DFT results

crystal; symmetry; system; theory; remark; result; expt.
PbSiC₂; P3m1; -; PBEsol; -; bulk modulus 147 GPa; -
CoNi₂Bi₂S₂; I2₁2₁2₁; -; HSE06; -; calculated band gap 0.00 eV; -
Li₂GeOSe₂; Cmc2₁; -; r2SCAN; -; volume 19.2 Å³ per atom; -
SrLaIn₂As₃; P3m1; -; r2SCAN+rVV10; -; energy of formation -1.06 eV per atom; -
AgAuSc₂O₄; P6̄m2; -; r2SCAN; -; "density 6.90 g/cm³; energy above competing phases 16 meV/atom; cohesive energy 5.68 eV/atom"; -
Ca₇Al; P4/mmm; -; r2SCAN; -; "density 1.66 g/cm³; cohesive energy 2.33 eV/atom; states at Fermi level 0.876 per eV per atom"; -
SnSe2; Pca21; -; HSE06; -; calculated least direct gap 2.05 eV; SnSe2 (CdI2 type (C6), P-3m1): smallest direct gap = 1.62 eV (direct transition, optical absorption)
K₂Ta₃Se₆; P6̄2m; -; r2SCAN; -; "surface energy of the lowest termination of the easiest face 0.27 J/m²; work function of the lowest termination of the easiest face 2.19 eV"; -
WAl12; P3; -; r2SCAN; -; "density 4.14 g/cm³; energy above competing phases 36 meV/atom; cohesive energy 3.98 eV/atom; states at Fermi level 0.33 per eV per atom"; WAl12 (cubic, Im-3): density = 3.88 g/cm³
NiRe₂O₆; P4₂/mnm; -; r2SCAN; -; energy of formation -1.57 eV per atom; -
Tl₃VO₄; I4̄2m; -; r2SCAN; -; "density 7.21 g/cm³; energy above competing phases 90 meV/atom; cohesive energy 4.37 eV/atom"; -
TaVO₅; P4/n; -; r2SCAN+U+rVV10; -; "shear modulus 59 GPa; Young's modulus 134 GPa"; -
zeta-V2O5; C2/m; -; HSE06; -; "calculated least direct gap 3.40 eV; density 3.42 g/cm³; energy above competing phases 40 meV/atom"; V2O5 (Pmmn): smallest direct gap = 2.3 eV (powder, diffuse reflectance), density = 3.36 g/cm³ (293 K)
La₁₂CrMo₁₁N₃₆; P1; -; r2SCAN; -; energy of formation -1.09 eV per atom; -
Y₃Ni₂CuSi₅Se; Pmmn; -; r2SCAN; -; calculated band gap 0.00 eV; -
Sn(SeO4)F2; P4/n; -; r2SCAN+rVV10; -; volume 17.4 Å³ per atom; -
CsIr₃O₆; P6₃/m; -; r2SCAN; -; energy of formation -0.95 eV per atom; -
K4Mg2OSe3; Cm; (010) surface; r2SCAN; -; surface energy 0.63 J/m²; -
Ti₅ReO₁₂; P1̄; -; r2SCAN+U; -; "largest atomic moment 0.73 μB; magnetisation 0.00 T; lead of parallel spins over the best other order -89 meV per magnetic atom"; -
Ni₇FeO₈; Fm3̄m; -; r2SCANh; -; volume 9.1 Å³ per atom; -
DyYF₆; P321; -; HSE06; -; volume 11.5 Å³ per atom; -
(111)-oriented Si₂(CN₂)N₂ surface; Aea2; -; r2SCAN; may be polar; surface energy 1.72 J/m²; -
Cs₂(N₃)I; P4/mbm; -; r2SCAN+rVV10; -; volume 29.2 Å³ per atom; -
Na₅Ta₁₂N₂₀; C2/m; -; r2SCAN; -; energy of formation -1.13 eV per atom; -
CsBiTeS; P21/c; -; r2SCAN+rVV10; -; net moment 0.00 μB per atom; -
(010)-oriented Sb₂O₅ surface; Pnma; on: cation; r2SCAN; with the H2O split; adsorption energy of H2O on a metal or metalloid ion -1.04 eV; -
Zr36O37; Amm2; -; r2SCAN; -; net moment 0.00 μB per atom; -
NaLiTlMgSbSe₄; R3m; -; r2SCAN; -; energy of formation -0.94 eV per atom; -
Ga₃GeSe₃; R3m; -; r2SCAN+rVV10; -; bulk modulus 46 GPa; -
(331)-oriented pyrochlore Tl₂Rh₂O₇ surface; -; -; r2SCAN; -; surface energy 1.31 J/m²; -
Rh₂Se₃; Pbcn; -; r2SCAN+rVV10; -; volume 18.1 Å³ per atom; -
Si₄Te₅Se₃; I4̄c2; -; r2SCAN; -; "density 4.11 g/cm³; energy above competing phases 14 meV/atom; cohesive energy 3.38 eV/atom"; -